Simulation summary

At the r²SCAN level, B19 WIr (#51) shows a volume of 14.9 Å³/atom. In the lab, it shows a volume of 14.78 Å³/atom (diffraction).

At the r²SCAN level, InPO4 (P6222) shows a volume of 18.2 Å³/atom. In the lab, InPO4 (Cmcm) shows a volume of 11.75 Å³/atom (diffraction).

At the optB86b-vdW level, NiAs-type IrSb shows a volume of 19.7 Å³/atom.

According to r²SCAN, HfTa2N (P4/nmm) has a volume of 15.1 Å³/atom.

According to r²SCAN, YRh2Si (#194) has a volume of 16.5 Å³/atom.

According to r²SCAN, Sc6Os7Al16 (#225) has a volume of 16.2 Å³/atom.

At the r²SCAN+U level, La2ZnNiO6 (#148) shows a volume of 11.5 Å³/atom.

At the r²SCAN level, Mg2ZnO3 (Immm) shows a volume of 9.4 Å³/atom.